First-principles data

We ran rev-vdW-DF2 on monoclinic WMoO6 (Pm, #6) (+1.2% biaxial strain in the (001) plane) (remark: doubtful) and found that its hole mass (harmonic mean over directions) is 1.825 m_e.
When monoclinic InTaN2O (C2/m, #12) (at 12 GPa) is calculated with rVV10, the calculated band gap is 0.7 eV.
We ran PW91 on hexagonal Mn2SeTe (P-6m2, #187) and found that its net moment is 0.0 μB per atom.
We ran GGA-PBE on rhombohedral NaYbS2 (R-3m, #166) (remark: 4f levels left out) and found that its hole mass (harmonic mean over directions) is 0.521 m_e.
We ran GGA-PBEsol on tetragonal YNbO4 (yttrium niobate) (I-4m2, #119) and found that its calculated band gap is 1.9 eV. When YNbO4 (monoclinic fergusonite, C2/c) is measured, the band gap is 4.56 eV (powder, 300 K, diffuse reflectance).
We ran GGA-PBE on orthorhombic Pd4GeSi3 (Cmc21, #36) and found that its energy of formation is -0.5 eV per atom.
We ran LAK on tetragonal TlGaBi2 (P4/mmm, #123) (+1.6% uniaxial strain along [100]) and found that its volume is 33 Å³ per atom.
When monoclinic CdZnSeTe (Pm, #6) (+2% biaxial strain in the (001) plane) is calculated with Stillinger-Weber (force field), the energy relative to the unstrained cell is 6.667 meV/atom and the mean in-plane stress, positive in tension is 1.891 GPa.
We ran GGA-PBE on B11 TiCu and found that its lattice constant a is 3.127 Å, its lattice constant c is 5.924 Å, its density is 6.388 g/cm³, its mean distance to the nearest neighbour is 2.608 Å, its shortest distance from Ti to its first shell of neighbours is 2.646 Å and its longest distance from Ti to its first shell of neighbours is 3.159 Å. Experimentally, TiCu (P4/nmm) has a = 3.13, c = 5.91 Å (γ, tetragonal, X-ray powder diffraction). Experimentally, TiCu (amorphous) has a density of 6.25 g/cm³.
We ran PET-OMAD-S (machine-learned potential) on orthorhombic Cd4SSe2Te (Pmm2, #25) (+2% uniaxial strain along [010]) and found that its volume is 29 Å³ per atom.
When SrAl2SnO6 (P4/mmm) is calculated with PBE+U, the density of states within about 0.2 eV of the Fermi level is 0.224 states/eV per atom.
We ran GGA-PBEsol on stishovite (silica) (remark: doubtful) and found that its energy relative to the I-4m2 structure is 35.40 meV/atom.
When tetragonal yttrium oxychloride (+3% biaxial strain in the (110) plane) is calculated with HSE06@PBE, the calculated smallest direct gap is 6.498 eV.
When chalcopyrite copper indium telluride (+0.75% biaxial strain in the (110) plane) is calculated with PBE+D4, the energy relative to the unstrained cell is 0.896 meV/atom and the mean in-plane stress, positive in tension is 0.611 GPa.
We ran GGA-PBE on rhombohedral Al6P5As (R3, #146) and found that its hole mass (harmonic mean over directions) is 0.408 m_e.
We ran PW91 on trigonal LaYO3 (lanthanum yttrium oxide) (P3m1, #156) (at 10 GPa) (remark: without LO-TO splitting) and found that its top optical phonon is 520 cm⁻¹.
When orthorhombic NbMoPt2 (Pmm2, #25) is calculated with MACE-MPA-0 (machine-learned potential), the energy of formation is -0.5 eV per atom.
When Cd8SSe4Te3 (P3m1) is calculated with GGA-PBE, the energy of formation is -0.5 eV per atom.
We ran GGA-PBE on tetragonal BaCaZr2O6 (P4/mmm, #123) and found that its density is 5.159 g/cm³, its mean distance to the nearest neighbour is 2.250 Å, its lattice constant a is 4.187 Å, its lattice constant c is 8.370 Å and its mean distance from the Ca site to its 12 nearest neighbours is 2.917 Å.
We ran vdW-DF on WMoPt3Al7 (P312) and found that its density of states within about 0.4 eV of the Fermi level is 0.430 states/eV per atom.
When GaBN2 (Pmm2) (on the lattice of AlBN2) is calculated with r²SCAN, the calculated band gap is 2.5 eV.
We ran SevenNet-0 (machine-learned potential) on orthorhombic CsGeI2Br (Pmmm, #47) (+1.6% biaxial strain in the (001) plane, other dimensions held) and found that its energy relative to the unstrained cell is 2.442 meV/atom and its mean in-plane stress, positive in tension is 0.581 GPa.
When bcc nickel is calculated with DFT-LDA, the net moment is 0.0 μB per atom. Experimentally, Ni (bcc, Im-3m) has a saturation moment per atom of 0.52 μB (film, grown on GaAs(100), thickness up to 3.5 nm).
When cubic Sc3BSn (Pm-3m, #221) is calculated with PET-OMat-S (machine-learned potential), the energy of formation is -0.6 eV per atom.
We ran MACE-MPA-0 (machine-learned potential) on Ti2NiCu (P21/m) (-0.75% uniaxial strain along [001]) and found that its energy relative to the unstrained cell is 0.415 meV/atom and its uniaxial stress, positive in tension is -1.264 GPa.
When trigonal IrCuAl (P3m1, #156) (at 9 GPa) is calculated with GGA-PBEsol, the lowest optical phonon at the zone centre (negative if imaginary) is 105.2 cm⁻¹.
We ran r2SCAN+rVV10 on WMoTe4 (P-6m2) and found that its bulk modulus is 40 GPa.
When L21 Rh2CuSn (+1.2% biaxial strain in the (001) plane) is calculated with r²SCAN, the volume is 15 Å³ per atom. When unstrained Rh2CuSn (Fm-3m) is measured, the volume is 14.51 Å³/atom (diffraction).
We ran DFT-LDA on GeSi2N4 (Pm) and found that its calculated smallest direct gap is 3.537 eV.
We ran r²SCAN on a 2D sheet of PbBr2 (lead(II) bromide) and found that its ionization potential is 7.3 eV.
We ran MACE-MPA-0 (machine-learned potential) on monoclinic In3Ga5N8 (Pm, #6) and found that its energy of formation is -0.3 eV per atom.
We ran GGA-PBEsol on orthorhombic CuCoTiO4 (Imma, #74) (-1.5% biaxial strain in the (001) plane, other dimensions held) and found that its mean distance to the nearest neighbour is 1.923 Å, its shortest distance from Ti to its first shell of neighbours is 1.961 Å and its longest distance from Ti to its first shell of neighbours is 1.962 Å.